Calculated properties

Formula & Space group & System & Functional & Remark & Result & experimental value \\
\hline
NaRbLa₂O₄ & P6̄m2 & - & GGA-PBEsol & - & mean electron effective mass 0.48 electron masses & - \\
InGaAlSb₃ & P3m1 & - & r²SCAN & - & lowest optical phonon at the zone centre (negative if imaginary) 36.66 cm⁻¹ & - \\
wurtzite indium phosphide & - & - & LDA & without LO-TO splitting & highest zone-center phonon frequency 335 cm⁻¹ & InP (zinc blende (B3), F-43m): highest zone-centre phonon 306.9 cm⁻¹ (confocal micro-Raman) \\
Sr4CuAg3Zn2 & Cm & +1% biaxial strain in the (001) plane & PET-OMat-S (machine-learned potential) & - & energy relative to the unstrained cell 0.826 meV/atom; mean in-plane stress, positive in tension 0.487 GPa & - \\
CaCo₂Pb₂ & I4/mmm & - & PET-OMat-S (machine-learned potential) & - & elastic constant C11 80.67 GPa; elastic constant C12 40.49 GPa; elastic constant C13 54.55 GPa; elastic constant C33 94.24 GPa; elastic constant C44 -1.46 GPa & - \\
PdSiS₂Te & C2/m & - & r2SCAN+rVV10 & - & mean distance from the Si site to its 3 nearest neighbours 2.155 Å & - \\
Ta₅Pd₂ & I4/mmm & - & r²SCAN & - & formation energy -0.23 eV per atom & - \\
α-ThSi2-type LaSi2 & I41/amd & - & GGA-PBEsol & - & lowest optical phonon at the zone centre (negative if imaginary) 112.8 cm⁻¹ & - \\
C₁₆H₈N₂ & P1̄ & at 1 GPa & PET-MAD-S 1.6+D3(BJ) (machine-learned potential) & - & volume 9.6 Å³ per atom & C16H8N2 (P-1) at ambient pressure: volume 10.40 Å³/atom (293 K, diffraction) \\
PdHgCu3 & C2/c & - & MACE-MPA-0 (machine-learned potential) & - & formation energy 0.00 eV per atom & - \\
AlMo₅ & Cmmm & - & HSE & - & density of states within about 0.2 eV of the Fermi level 0.656 states/eV per atom; shear modulus (Hill average) 106.6 GPa; Young's modulus (Hill average) 279.3 GPa; Poisson's ratio (Hill average) 0.310; longitudinal speed of sound in a polycrystal 6.487 km/s; transverse speed of sound in a polycrystal 3.406 km/s & - \\
PtGe₄ & P3₁21 & - & SevenNet-0 (machine-learned potential) & - & bulk modulus 84 GPa & - \\
Ti₄PbSn & P6̄m2 & on the lattice of Ti4GaSn & vdW-DF3-opt1 & - & calculated band gap 0.00 eV & - \\
CoAu₃ & I4/mmm & - & LDA & not the ground state & bulk modulus 197 GPa & - \\
ZnMg4Se2Te3 & C2/m & - & GGA-PBEsol & - & formation energy -0.81 eV per atom & - \\
In₂ZnSiO₄ & C2/m & - & GGA-PBEsol & - & formation energy -1.63 eV per atom & - \\
Mg₃In₂O₆ & R3m & - & GGA-PBEsol & without LO-TO splitting & highest zone-center phonon frequency 677 cm⁻¹ & - \\
MoFe₃ & Cmcm & - & MACE-MPA-0 (machine-learned potential) & - & bulk modulus 188 GPa & - \\
K₂TlAs & Amm2 & - & WC & - & formation energy -0.28 eV per atom & - \\
Mg₂Co₂Ga₃ & C2/m & -1% biaxial strain in the (001) plane & r²SCAN & - & calculated band gap 0.00 eV & - \\
Ta₄N₅ & I4/m & -1% biaxial strain in the (100) plane & r²SCAN & - & density of states within about 0.2 eV of the Fermi level 0.165 states/eV per atom; energy relative to the unstrained cell 5.436 meV/atom; mean in-plane stress, positive in tension -7.595 GPa & - \\
C₂H₄N₄ & P2₁/c & at 1 GPa & LDA & - & calculated band gap 4.70 eV & - \\
GdPd₃B & Pm3̄m & - & TASK & - & net magnetic moment 1.44 μB per atom & - \\
Sn₃Zn₃Se₄Te₂ & P3m1 & - & TM & - & calculated band gap 0.00 eV & - \\
KIrTe₂ & R3̄m & - & DD-r2SCANH & - & calculated band gap 1.54 eV & - \\
Na₄Mn₃ZnF₁₂ & Im3̄m & - & PBE+U & - & volume 14.4 Å³ per atom & - \\
SrCaNI & R3m & - & r²SCAN & - & transverse speed of sound in a polycrystal 2.634 km/s; elastic Debye temperature 297.8 K & - \\
Fe2AuNi4 & Imm2 & - & HISS & - & calculated band gap 0.00 eV & - \\
BaIr₂BAs & I4mm & - & GGA-PBEsol & - & volume 18.8 Å³ per atom & - \\
Ba₂SnSeS₆ & Pmn2₁ & - & LAK & - & calculated smallest direct gap 1.302 eV & - \\
Lu₅BiSe₄ & Immm & - & r²SCAN & - & lattice constant a 4.083 Å; lattice constant b 5.753 Å; lattice constant c 20.10 Å; density 9.849 g/cm³; mean distance to the nearest neighbour 2.818 Å & - \\
calomel (mercurous chloride) & - & - & r2SCAN+D3(BJ) & - & volume 27.2 Å³ per atom & volume 27.35 Å³/atom (diffraction) \\